rVV10 run on 3R-tantalum(IV) sulfide, -3% uniaxial deformation along [0001] finished: volume = 19.5 Å³ per atom [experimental value: unstrained TaS2 (Fmm2): volume 35.06 Å³/atom (diffraction)]
HISS run on Au5Ni (P4/mmm) finished: bulk modulus = 155 GPa
DFT (PBEsol) run on Zn2SiO4 (zinc silicate) (I-42m), uniaxially strained by +1% along [001], zero transverse strain finished: energy relative to the unstrained cell = 0.189 meV/atom, uniaxial stress, positive in tension = 1.297 GPa
r2SCAN meta-GGA run on KNaIn2IBr3 (Pm) finished: volume = 35.7 Å³ per atom
r2SCAN meta-GGA run on K2PbSnCl6 (R3) finished: formation energy = -1.66 eV per atom
HSE06 hybrid DFT run on HfThF8 (I-4m2) finished: lowest optical phonon at the zone centre (negative if imaginary) = 63.16 cm⁻¹
rVV10 run on TiMn2S6 (P-3m1) finished: net magnetic moment = 0.66 μB per atom
HSE06 hybrid DFT run on LaAlOTe2 (Pca21) finished: mean electron effective mass = 0.62 electron masses
HSE06 hybrid DFT run on Ni2BiPO7 (Cm), with the lattice vectors of Ni2VPO7 finished: calculated band gap = 2.78 eV
PET-MAD-S 1.6 (machine-learned potential) run on Zr3CuAl3Sn2 (P-62m) finished: volume = 19.2 Å³ per atom
DFT-LDA run on FeCo2Pb (Fm-3m) (remark: without LO-TO splitting) finished: highest zone-center phonon frequency = 210 cm⁻¹
DFT-LDA run on Cs2CaI3Cl (Immm) finished: elastic Debye temperature = 114.2 K
PBEsol on HSE06 bands+SOC run on TiSiC2 (P63mc) (remark: doubtful) finished: electron mobility at 300 K (mean over directions) = 346.0 cm²/(V s), electron mobility at 300 K (in the basal plane) = 517.7 cm²/(V s), electron mobility at 300 K (along c) = 2.646 cm²/(V s), electron mobility at 300 K (in the strained plane, on average) = 260.2 cm²/(V s), electron mobility at 300 K (normal to the strained plane) = 517.7 cm²/(V s)
DFT (PBEsol) run on GeSiC2 (R3m), +0.5% uniaxial deformation along [0001] finished: volume = 11.6 Å³ per atom
HSE06 hybrid DFT run on Sn5Se4Te (I4/mmm) finished: volume = 28.2 Å³ per atom
SevenNet-l3i5 (machine-learned potential) run on MgHfNi2 (Cmmm) finished: highest zone-centre vibration of the computed cell = 261.7 cm⁻¹